Computed values

With DFT-PBE, we obtain for PdCuAuSn in Pmm2, no. 25 ((100) in-plane biaxial strain of -2.4%) a cell volume per atom of 17 Å³ per atom.
Calculations on Ti₂Nb₅ in C2/m, no. 12 ((001) in-plane biaxial strain of -2%) with DFT-PBE yield a cell volume per atom of 18 Å³ per atom.
With DFT (LDA), we obtain for L10 NiFe in P4/mmm, no. 123 ((001) in-plane biaxial strain of -1%) a calculated band gap E_g of 0.0 eV.
Calculations on a sheet of WTe2 (-0.5% biaxial strain in its plane) with Stillinger-Weber (force field) yield an energy relative to the unstrained structure of 0.602 meV/atom and a mean in-plane stress (σ_xx + σ_yy)/2 (negative in compression) of -0.528 N/m.
Calculations on KCu₃O₂ in R-3m, no. 166 with DFT-PBE yield a frequency of the lowest Γ-point optical mode (negative values denote imaginary frequencies) of 78.48 cm-1.
Calculations on ordered Sn₀.₃₇₅Si₀.₆₂₅ in P-43m, no. 215 with DFT-PBE yield a frequency of the lowest Γ-point optical mode (negative values denote imaginary frequencies) of 69.12 cm-1.
Calculations on LaNiPS in P4/nmm, no. 129 with MACE-MPA-0 (machine-learned potential) (remark: doubtful: it relaxed to a cell whose proportions differ from the given one's by over 8%) yield a cell volume per atom of 19 Å³ per atom.
Calculations on MgGeN2 in P3m1 with PET-OMat-S (machine-learned potential) yield an incompressibility of 125 GPa.
Calculations on ScTaO4 in Cmc21 (+3% biaxial strain in the (001) plane) with DFT-PBEsol yield a first-shell Sc bond distance (max.) of 2.615 Å and a lattice strain perpendicular to the (001) planes of -1.545 %.
Calculations on Ba₂NbPbO₆ in Amm2, no. 38 with DFT-r2SCAN yield a formation energy of -2.6 eV per atom.
With DFT-PBE, we obtain for InTiO₃ in Pm-3m, no. 221 a calculated density of 5.813 g/cm³, a ⟨d_NN⟩ of 2.122 Å, a cell parameter a of 3.919 Å and a mean distance d_avg of the 12 nearest atoms from the In site of 2.771 Å.
With HSE06@PBE, we obtain for a freestanding sheet of ordered MoS₁.₅Te₀.₅ (biaxial in-plane strain ε = +1.5%) an E_vac − E_CBM of 3.8 eV.
With optB88-vdW, we obtain for PbSnTe2 in Pmma (+1% biaxial strain in the (001) plane, other dimensions held) an energy relative to the unstrained structure of 2.029 meV/atom and a mean in-plane stress (negative in compression) of 0.926 GPa.
Calculations on CaMnSSe in Cm, no. 8 (+0.8% uniaxial strain parallel to [100]) with DFT-PBE yield a net magnetic moment μ of 0.0 Bohr magnetons per atom.
Calculations on AgBiSeTe in R3m with DFT-PBEsol (remark: doubtful: the k-points may have missed a band edge, or a crossing of bands) yield an average electron effective mass of 0.33 m_e.
With DFT (LDA), we obtain for Ni in Fm-3m a net magnetic moment μ of 0.6 Bohr magnetons per atom. Experiment gives it a saturation moment per atom of 0.616 μB.
With GFN1-xTB (tight binding), we obtain for Ga₂Al₂P₃As in Amm2, no. 38 a cell volume per atom of 22 Å³ per atom.
With RPBE, we obtain for hexagonal WO3 in P6/mmm (+2% uniaxial strain along [1-100]) an average electron effective mass of 0.25 m_e. In experiments on unstrained WO3 (P21/c), the electron mass is 0.9 m_e (298 K, approximate value).
Calculations on LaLuSc2O6 in P-3m1 with DFT-PBEsol yield a formation energy of -3.6 eV per atom.
Calculations on InBN₂ in P-6m2, no. 187 with rev-vdW-DF2 yield a frequency of the lowest Γ-point optical mode (negative values denote imaginary frequencies) of -284.1 cm-1.
With DFT-r2SCAN, we obtain for Pd3NiGe4 in Pm (at 5 GPa) a DOS within ~0.2 eV of E_F of 0.248 states/eV per atom.
Calculations on LaGaSe₃ in R-3c, no. 167 with PET-OMAD-S (machine-learned potential) yield a formation energy of -1.0 eV per atom.
Calculations on SnGe2O6 in C222 (at 5 GPa) with mBJ yield a calculated minimum direct band gap of 4.917 eV.
Calculations on Ni₃Ag₃Al₂ in Pmm2, no. 25 ((001) in-plane biaxial strain of -2%) with DFT-PBEsol yield a DOS within ~0.2 eV of E_F of 0.528 states/eV per atom.